Computed values

Within hybrid DFT (HSE06), monoclinic C6H8Br2N2Ni in P2/c, #13 (at the lattice parameters of C6H8Cl2N2Ni) is found to have a calculated band gap Eg of 3.46 eV. orthorhombic VRhCoNi in Pmmm, #47 was studied in PBEsol+DMFT, where its calculated band gap Eg equals 0.00 eV. Within PBE0@PBE, cubic lanthanum lutetium oxide in Pm-3m, #221 is found to have a calculated band gap Eg of 4.97 eV. In experiments on LaLuO3 (perovskite, Pnma), the optical gap is 5.6 eV. Within HSEsol+SOC, monoclinic Mo4WAl in C2/m, #12 ((001) in-plane biaxial strain of +2%, no out-of-plane cell relaxation) is found to have a calculated band gap Eg of 0.00 eV. orthorhombic MgCdTe2 in Amm2, #38 was studied in DFT (r2SCAN), where its calculated band gap Eg equals 1.84 eV. HP1-silicon disulfide in P21/c, #14 was studied in PBEsol0, where its calculated band gap Eg equals 4.94 eV. orthorhombic In4AlP4Sb in Imm2, #44 was studied in hybrid DFT (HSE06), where its calculated band gap Eg equals 1.10 eV. Within optB88-vdW, RbKSrCr2O8 in R3m (+3% biaxial strain in the (0001) plane) is found to have a calculated band gap Eg of 2.92 eV. Within evGW@r2SCAN, trigonal C6H10O3 in P32, #145 (at 6 GPa) is found to have a calculated band gap Eg of 8.58 eV. Within HISS, tetragonal indium monotelluride (ε_[001] = +1.6%, uniaxial) is found to have a calculated band gap Eg of 0.46 eV. Experimentally, unstrained InTe (I4/mcm) has a band gap of 0.22 eV (polycrystal, optical absorption). Within hybrid DFT (HSE06), monoclinic lead aluminate in P21/m, #11 (at the lattice parameters of CaAl2O4) is found to have a calculated band gap Eg of 4.07 eV. tetragonal NaAuC2 in P4/mmm, #123 (under biaxial strain of +2% in the (001) plane) was studied in DFT (LDA), where its calculated band gap Eg equals 1.49 eV. Cu5In2 in Cccm was studied in hybrid DFT (HSE06), where its calculated band gap Eg equals 0.00 eV. Within HSE06+D3, monoclinic AgAuS in C2/c, #15 is found to have a calculated band gap Eg of 1.23 eV. Within hybrid DFT (HSE06), PbMn2F6 in P-31m (spins alternating (0001) planes) is found to have a calculated band gap Eg of 4.65 eV. Within hybrid DFT (HSE06), triclinic Cu2HPO4 in P1, #1 is found to have a calculated band gap Eg of 3.19 eV.